With PET-OMat-S (machine-learned potential), we obtain for In2Ni3Pd (P-6m2) (-1.5% isotropic strain within the (0001) plane) a cell volume per atom of 16 A^3/atom. With PBE+SOC, we obtain for ZrGa (P-6m2) a DOS within ~0.2 eV of E_F of 1.220 states/eV per atom and a Fermi-surface average of v_F of 3.280 10⁵ m/s. Calculations on SnZnCu2SSe3 (Cm) (+3% isotropic strain within the (001) plane) with DFT (PBEsol) yield a calculated electronic band gap of 0.0 eV. In experiments on Cu2ZnSn(S0.25Se0.75)4 (alloy, kesterite, I-4), the optical gap is 1.1 eV (film, solar cell absorber, S/(S+Se) ratio by EDS, external quantum efficiency). Calculations on CuNi (P-6m2) (at the lattice parameters of NiPt) with revPBE yield a Fermi-surface average of v_F of 2.661 10⁵ m/s and a maximum spin magnetic moment on a single atom of 0.289 μ_B. Calculations on TiZrBa2O6 (Pmm2) (+1% isotropic strain within the (001) plane) with WC yield an elastic strain energy of 2.969 meV per atom and a mean in-plane stress (negative in compression) of 3.343 GPa. Calculations on anatase-type SnO2 (I41/amd) with r2SCAN meta-GGA yield a hole effective mass (harmonic mean over directions) of 3.293 m₀. With DFT-LDA, we obtain for gray antimony (Sb) (-2.25% equibiaxial strain in (10-10), other strain components zero) (remark: doubtful: the k-mesh, or the interpolation on it, may be too coarse) a DOS within ~0.2 eV of E_F of 0.102 states/eV per atom. Calculations on SnGeTiSiO8 (Imm2) with RPBE yield a calculated minimum direct band gap of 2.048 eV. Calculations on WHf (P4/mmm) with r2SCAN meta-GGA yield an E_f of 0.4 eV per atom. With DFT (PBEsol), we obtain for BaSr2S3 (P-3m1) a frequency of the lowest Γ-point optical mode (negative values denote imaginary frequencies) of 75.19 1/cm and an average high-frequency dielectric constant of 4.956. Calculations on orthorhombic ruthenium diboride (+1.6% isotropic strain within the (001) plane) with DFT-LDA yield a DOS within ~0.2 eV of E_F of 0.218 states/eV per atom. Calculations on MnNa5O5 (C2/c) (AFM stacking of FM (001) layers) with PBE+U yield a net spin moment of 0.0 μB/atom. With DFT (PBEsol), we obtain for CoNiSi4 (C2/m) (-0.75% biaxial strain in the (001) plane) a length of lattice vector a of 12.41 Å, a unit-cell parameter b of 3.740 Å, a c of 6.580 Å, a density of 5.072 g/cm³, a mean distance to the closest neighbouring atom of 2.288 Å and a shortest bond length from Si to its first coordination sphere of 2.277 Å. With r2SCAN meta-GGA, we obtain for GeSi3O8 (P-4m2) a m_e* of 0.59 m₀. Calculations on Nb3Sb (Pm-3n) (uniaxial strain ∥ [001]: -0.8%) with DFT (PBE) yield a cell volume per atom of 18 A^3/atom. Experiment gives unstrained Nb3Sb (Pm-3n) a volume of 18.19 Å³/atom (diffraction). Calculations on ZnCdTe2 (R-3m) with DFT (PBEsol) yield a length of lattice vector a of 4.097 Å, a c of 20.33 Å, a density of 7.301 g/cm³ and a mean distance to the closest neighbouring atom of 2.876 Å. With DFT (PBE), we obtain for a freestanding sheet of tungsten disulfide (WS2) (uniaxial strain ε_yy = +1.6%, y in-plane and ⊥ shortest lattice vector) a frequency of the lowest Γ-point optical mode (negative values denote imaginary frequencies) of 282.9 1/cm. Calculations on La3Si2N3O4 (I-4m2) with r2SCAN+D3(BJ) yield a calculated electronic band gap of 1.4 eV. Calculations on VRuO4 (Cmmm) (+0.5% isotropic strain within the (001) plane) with TPSS yield a DOS within ~0.2 eV of E_F of 0.534 states/eV per atom. With DFT (PBE), we obtain for Al2Sc3YN6 (C2) (+2% equibiaxial strain in (001), other strain components zero) a mean distance to the closest neighbouring atom of 2.159 Å, a shortest bond length from N to its first coordination sphere of 2.064 Å and a maximum distance from N to its first-shell neighbors of 2.376 Å. With HSE06 hybrid DFT, we obtain for zinc-blende SiGe a calculated electronic band gap of 1.1 eV. As measured, Si0.5Ge0.5 (alloy, amorphous) has an optical gap of 1.45 eV (film, hydrogenated a-Si,Ge:H, about 50 at.% Ge, glow discharge, Tauc plot). With HSE06@PBE, we obtain for ZnCd3S4 (P3m1) a calculated electronic band gap of 2.4 eV. With HSE06@PBE, we obtain for InBaAs (P3m1) a calculated electronic band gap of 0.9 eV. With DFT (PBE), we obtain for PdSr4O6 (R-3c) a low-frequency dielectric constant of 17.